{"compound": "MoWS4", "system": "two-dimensional structure, uniaxial strain εyy = +6%, y in-plane and ⊥ shortest lattice vector", "method": "GFN1-xTB (tight binding)", "softest optical mode frequency at q = 0 (negative if unstable) [cm^-1]": 110.6}
{"compound": "epsilon-GaTe", "space_group": "P-6m2", "method": "PBE+D4", "softest optical mode frequency at q = 0 (negative if unstable) [cm^-1]": -50.75}
{"compound": "tetragonal perovskite TiPbO3", "system": "uniaxial strain ε = +3% along [100]", "method": "PET-OMAD-S (machine-learned potential)", "remark": "doubtful: the cells may differ in a second way, such as a distortion that only some of them made, so their differences needn't come from the stated change", "softest optical mode frequency at q = 0 (negative if unstable) [cm^-1]": 58.44}
{"compound": "rock-salt SiC", "space_group": "Fm-3m", "system": "uniaxial strain ε = +2.4% along [111]", "method": "PBE", "softest optical mode frequency at q = 0 (negative if unstable) [cm^-1]": 338.5}
{"compound": "Ir4GeSi3", "space_group": "R3", "method": "SevenNet-0 (machine-learned potential)", "softest optical mode frequency at q = 0 (negative if unstable) [cm^-1]": 61.56}
{"compound": "cubic PbCdLi2", "space_group": "Fm-3m", "method": "PBEsol", "softest optical mode frequency at q = 0 (negative if unstable) [cm^-1]": 73.72}
{"compound": "B1 PbSe", "system": "ε = +1.6% along [110], all other strain components zero", "method": "PBEsol", "softest optical mode frequency at q = 0 (negative if unstable) [cm^-1]": 33.27}
{"compound": "cubic perovskite KZnF3", "space_group": "Pm-3m", "method": "r²SCAN", "softest optical mode frequency at q = 0 (negative if unstable) [cm^-1]": 132.3, "relative permittivity εr (electronic contribution, averaged over directions)": 2.271, "static refractive index n(0) averaged over directions": 1.507, "birefringence (ne − no)": 0.000, "lab value": "electronic permittivity = 2.17 (single crystal, infrared reflectivity at room temperature), refractive index = 1.53 (at 589 nm)"}
{"compound": "orthorhombic Al4Nb3Ta3", "space_group": "Amm2", "method": "MACE-MPA-0 (machine-learned potential)", "softest optical mode frequency at q = 0 (negative if unstable) [cm^-1]": 77.96}
{"compound": "orthorhombic Cu2NiFe2", "space_group": "Immm", "method": "SevenNet-0 (machine-learned potential)", "softest optical mode frequency at q = 0 (negative if unstable) [cm^-1]": 76.81}
{"compound": "rhombohedral Ge4TeSe3", "space_group": "R3m", "method": "PBE", "softest optical mode frequency at q = 0 (negative if unstable) [cm^-1]": 57.28}
{"compound": "orthorhombic Pb3C2Ge", "space_group": "Imm2", "method": "MACE-MPA-0 (machine-learned potential)", "softest optical mode frequency at q = 0 (negative if unstable) [cm^-1]": 48.55}